DFT results

formula	space group	case	functional	cell volume per atom [Å³ per atom]	experiment
trigonal ZrTaSnS6	P3m1	at 3 GPa	r2SCAN+D3(BJ)	20.2	-
tetragonal CaIrAl4Si2	P4/mmm	-	r2SCAN-L	17.8	-
trigonal HfW2S6	P-31m	-	rVV10	19.6	-
monoclinic Y10PN	P2/m	+3% biaxial strain parallel to (001)	HISS	31.2	-
tetragonal RbMgTlF4	I4mm	-	DFT (PBEsol)	16.2	-
VW	Fd-3m	-	DFT (PBEsol)	14.4	-
monoclinic In2Al2N3Sb	Cm	-	PET-MAD-S 1.6 (machine-learned potential)	16.8	-
MgPd2Ag3	P6/mmm	-	DFT (r2SCAN)	18.6	-
tetragonal PbGe7	I-42m	-	DFT (LDA)	23.5	-
orthorhombic titanium orthosilicate	Cmmm	at 15 GPa	PET-OMAD-S (machine-learned potential)	8.6	-
cubic ZrPtGe	F-43m	at 4.5 GPa	DFT (PBEsol)	18.7	ZrPtGe (Pnma) at ambient pressure: volume = 16.91 Å³/atom (295 K, diffraction)
tetragonal MgCuO2	P4/mmm	-	DFT (r2SCAN)	10.0	-
tetragonal CdZn2SeTe2	I-4m2	-	HSE12	28.8	-
rhombohedral Ge3S2SeTe3	R3	-	r2SCAN+rVV10	25.3	-
TiPtSSe3	Pm	-0.75% biaxial strain in the (100) plane	BEEF-vdW	23.1	-
orthorhombic Sn2SeTe	Pmmn	-	SOGGA11	28.1	-